PBEsol gives ordered Zn$_{0.4}$Cd$_{0.6}$Se$_{0.2}$Te$_{0.8}$ (Cm) a calculated E$_g$ (direct) of 0.735 eV.
SevenNet-0 (machine-learned potential) gives MoPt$_5$Cu$_4$ (P4/mmm) (biaxial ε$_∥$ = -1%, (001) plane) an average volume per atom of 14.2 Å3/atom.
N12 predicts that Nb4GaC2 (R-3m) (+2% uniaxial strain along [11-20]) has a calculated energy gap of 0.00 eV.
In the lab, ZnO (P63mc) shows a volume of 11.90 Å³/atom (293 K, diffraction). BLYP predicts that ZnO (P3m1) has an average volume per atom of 12.6 Å3/atom.
PBEsol gives Cr$_6$WSi (Pm$\bar{3}$) an average volume per atom of 12.0 Å3/atom.
HSE06 gives Ce$_2$Ir$_3$PdSi$_4$ (P$\bar{4}$m2) (under an applied pressure of 2.5 GPa) a net magnetization of 0.18 μB/atom.
SevenNet-l3i5 (machine-learned potential) gives V$_2$Ni$_2$Au (P4/mbm) a bulk elastic modulus of 175 GPa.
PBEsol+DMFT predicts that MnIrCoAl (P4$_2$/mmc) has a largest long-lived d-shell local moment in the paramagnetic state of 3.414 μ_B and a largest unscreened (instantaneous) d-shell local moment of 3.607 μ_B.